Calculated properties

EuGe2-type BaSi$_{2}$
functional: TM
volume: 24.4 Å³/atom
experiment: volume 25.20 Å³/atom (diffraction)

Zr$_{2}$CrMn$_{2}$Fe (space group C2/m)
functional: r2SCAN+rVV10
remark: doubtful
volume: 15.7 Å³/atom

La$_{2}$GaSbTe$_{6}$ (space group Cm)
functional: r2SCAN+D3(BJ)
volume: 36.8 Å³/atom

Be$_{3}$Hg$_{2}$ZnS$_{6}$ (space group P3m1)
functional: LDA
volume: 17.9 Å³/atom